| Compound | Space group | Case | Method | Remark | Result | measured |
|---|---|---|---|---|---|---|
| h-boron nitride | - | +3.6% uniaxial strain along [1-100], other dimensions held | DFT-LDA | - | calculated smallest valence-to-conduction band gap at the same k-point 3.253 eV | BN (hexagonal layered, P63/mmc): smallest direct gap 6.36 eV (film, 300 K, photocurrent excitation spectroscopy) |
| Ga5P4As | R3m | +0.8% uniaxial strain along [1-100] | DFT (PBEsol) | - | mean transverse normal strain -0.180 % | - |
| trechmannite (AgAsS₂) | - | -2% biaxial strain in the (0001) plane | DFT (PBEsol) | - | perpendicular strain ε_⊥ along the (0001) normal 4.200 % | - |
| Mg₂AuAg | Fm-3m, cubic | -3% biaxial strain in the (111) plane | DFT (PBE) | doubtful | strain energy per atom 17.13 meV/atom | - |
| CdCu₂O₃ | P3m1, trigonal | - | DFT (PBEsol) | - | average volume per atom 12.6 Å^3/atom | - |
| TaNbSe2S2I4 | - | sheet, +3% uniaxial strain in its plane, at right angles to a shortest lattice vector | DFT (PBE) | - | E_vac − E_CBM 3.63 eV | - |
| PbAl2HfO6 | Imm2 | - | DFT (PBE) | - | hole effective mass m_h* harmonically averaged over directions 1.302 m₀ | - |
| Fe₃Co₃Mg₂C₂ | P4mm, tetragonal | +1% uniaxial strain along [110], other dimensions held | DFT-LDA | - | density of states within about 0.2 eV of the Fermi energy 0.816 states/eV per atom; spin polarisation near the Fermi level -62.80 %; maximum local spin moment 1.382 μ_B | - |
| defect chalcopyrite mercury gallium sulfide | - | - | GW (G0W0@PBE) | - | calculated band-gap energy 2.69 eV | band gap 2.79 eV (thiogallate, 300 K, indirect, optical) |
| Bi₄O₃Te₃ | - | two-dimensional structure | DFT (PBE) | - | avg. NN distance r_NN 2.574 Å; vertical height h between the lowest and highest atoms 7.087 Å; unit cell dimension a 3.982 Å; unit-cell edge length b 7.113 Å; O-site bond distance averaged over the first neighbor shell 2.557 Å | - |
| cubic caesium lead bromide | - | - | DFT (PBEsol) | - | CBM effective mass 0.19 m₀ | - |
| SnGe₃S₂Se₂ | Pm, monoclinic | - | WC | - | CBM effective mass 0.38 m₀ | - |
| BaCaHf₂O₆ | I-42m, tetragonal | - | optB86b-vdW | doubtful | hole effective mass m_h* harmonically averaged over directions 1.316 m₀ | - |
| TaNbP₂ | Pmm2, orthorhombic | -1% biaxial strain in the (010) plane | r2SCAN meta-GGA | - | unit cell dimension a 3.297 Å; unit-cell edge length b 3.358 Å; lattice constant c 11.31 Å; volumetric mass density 8.908 g/cm^3; avg. NN distance r_NN 2.520 Å; shortest Nb nearest-neighbour distance 2.519 Å | - |
| PbSnO₂ | - | two-dimensional structure | DFT-LDA | - | ionization potential (IP) 5.05 eV | - |
| NaCu3OS | R3m | - | DFT (PBE) | - | formation energy -0.52 eV per atom | - |